{"compound": "trigonal Fe2Al3", "space_group": "P-3m1, No. 164", "method": "WC", "remark": "not the ground state", "magnetic moment per atom [Bohr magnetons per atom]": 0.70}
{"compound": "trigonal LiRuF6", "space_group": "P312, No. 149", "system": "+3% biaxial strain in the (11-20) plane, other dimensions held", "method": "r2SCAN", "magnetic moment per atom [Bohr magnetons per atom]": 0.38}
{"compound": "tetragonal CuCoPd2As2", "space_group": "P-4m2, No. 115", "method": "HSE06", "magnetic moment per atom [Bohr magnetons per atom]": 0.25}
{"compound": "tetragonal Ba2IrNiO6", "space_group": "I4/mmm, No. 139", "system": "on the lattice of Sr2IrNiO6", "method": "PBEsol", "remark": "doubtful", "magnetic moment per atom [Bohr magnetons per atom]": 0.49}
{"compound": "Rb2VMnF6", "space_group": "Fm-3m", "method": "SCAN", "magnetic moment per atom [Bohr magnetons per atom]": 0.20}
{"compound": "cubic Mn3CdN", "space_group": "Pm-3m, No. 221", "method": "LDA", "remark": "not the ground state", "magnetic moment per atom [Bohr magnetons per atom]": 0.73}
{"compound": "orthorhombic FeAu3", "space_group": "Pmmn, No. 59", "method": "AM05", "magnetic moment per atom [Bohr magnetons per atom]": 0.81, "measured": "FeAu3 (alloy, Fm-3m): saturation moment per atom = 0.725 μB"}
{"compound": "2H-VTe2", "method": "r2SCAN", "magnetic moment per atom [Bohr magnetons per atom]": 0.33}
{"compound": "monoclinic NiCu3", "space_group": "C2/m, No. 12", "method": "r2SCAN", "magnetic moment per atom [Bohr magnetons per atom]": 0.09}
{"compound": "triclinic Mo2O2IBr3", "space_group": "P1, No. 1", "method": "r²SCAN+rVV10", "remark": "doubtful", "magnetic moment per atom [Bohr magnetons per atom]": 0.34}
{"compound": "rhombohedral La6IrO12", "space_group": "R-3, No. 148", "system": "+1.6% uniaxial strain along [0001]", "method": "r²SCANh", "magnetic moment per atom [Bohr magnetons per atom]": 0.16}
{"compound": "tetragonal Sm2ZnGa", "space_group": "P4/mmm, No. 123", "method": "LDA", "magnetic moment per atom [Bohr magnetons per atom]": 2.96}
{"compound": "tetragonal ScZrCoZn", "space_group": "P4mm, No. 99", "system": "+1.5% shear strain between [001] and [100]", "method": "WC", "magnetic moment per atom [Bohr magnetons per atom]": 0.14}
{"compound": "rhombohedral TiAlO3", "space_group": "R-3, No. 148", "system": "-0.5% biaxial strain in the (0001) plane", "method": "r²SCAN+D3(BJ)-ATM", "magnetic moment per atom [Bohr magnetons per atom]": 0.20}
{"compound": "monoclinic Sc6Cr2InS3", "space_group": "C2/m, No. 12", "method": "LDA", "remark": "not the ground state", "magnetic moment per atom [Bohr magnetons per atom]": 0.65}
{"compound": "cubic Co2Si", "space_group": "Fm-3m, No. 225", "system": "on the lattice of Ir2Si", "method": "PBEsol", "magnetic moment per atom [Bohr magnetons per atom]": 0.43}
{"compound": "Ti3WAu2", "space_group": "P4/mmm", "method": "PBEsol", "remark": "doubtful", "magnetic moment per atom [Bohr magnetons per atom]": 0.13}
{"compound": "hexagonal Mn3SnGe2", "space_group": "P6/mmm, No. 191", "method": "LDA (VWN)", "magnetic moment per atom [Bohr magnetons per atom]": 0.95}
{"compound": "orthorhombic WRuCoNi", "space_group": "Pmmm, No. 47", "system": "+2% biaxial strain in the (001) plane", "method": "WC", "magnetic moment per atom [Bohr magnetons per atom]": 0.16}
{"compound": "cubic Fe2TaGe", "space_group": "Fm-3m, No. 225", "method": "PBEsol+SOC", "magnetic moment per atom [Bohr magnetons per atom]": 0.25}
{"compound": "trigonal TiVTaS6", "space_group": "P3m1, No. 156", "method": "PBEsol", "magnetic moment per atom [Bohr magnetons per atom]": 0.11}
{"compound": "Fe5Si", "space_group": "C2/m", "method": "PBEsol", "magnetic moment per atom [Bohr magnetons per atom]": 1.57}
{"compound": "MnRuAuAl", "space_group": "F-43m", "method": "r²SCAN+SOC", "magnetic moment per atom [Bohr magnetons per atom]": 1.22}
{"compound": "fluorite-type ErH2", "system": "-1% biaxial strain in the (110) plane", "method": "PBEsol", "magnetic moment per atom [Bohr magnetons per atom]": 0.82}
{"compound": "orthorhombic TaVPt6", "space_group": "Cmmm, No. 65", "method": "rSCAN", "magnetic moment per atom [Bohr magnetons per atom]": 0.16}
{"compound": "FeCo4Ge3", "space_group": "P4/mmm", "method": "HSE06", "magnetic moment per atom [Bohr magnetons per atom]": 1.04}
{"compound": "CsOsF6", "space_group": "R-3", "system": "+3% uniaxial strain along [1-100], other dimensions held", "method": "vdW-DF-cx", "magnetic moment per atom [Bohr magnetons per atom]": 0.38}
{"compound": "VIrSb", "space_group": "F-43m", "system": "at 2.5 GPa", "method": "HSE06", "magnetic moment per atom [Bohr magnetons per atom]": 0.33}
{"compound": "tetragonal Ti2CuIn", "space_group": "P4/mmm, No. 123", "method": "PBEsol", "magnetic moment per atom [Bohr magnetons per atom]": 0.12}
{"compound": "tetragonal Y2TiNbGe2", "space_group": "P-4m2, No. 115", "method": "PBEsol", "magnetic moment per atom [Bohr magnetons per atom]": 0.00}
{"compound": "orthorhombic CrIr5", "space_group": "Cmmm, No. 65", "method": "r2SCAN", "magnetic moment per atom [Bohr magnetons per atom]": 0.18}
{"compound": "cubic Co7Al", "space_group": "Fm-3m, No. 225", "method": "HSE06", "magnetic moment per atom [Bohr magnetons per atom]": 1.42}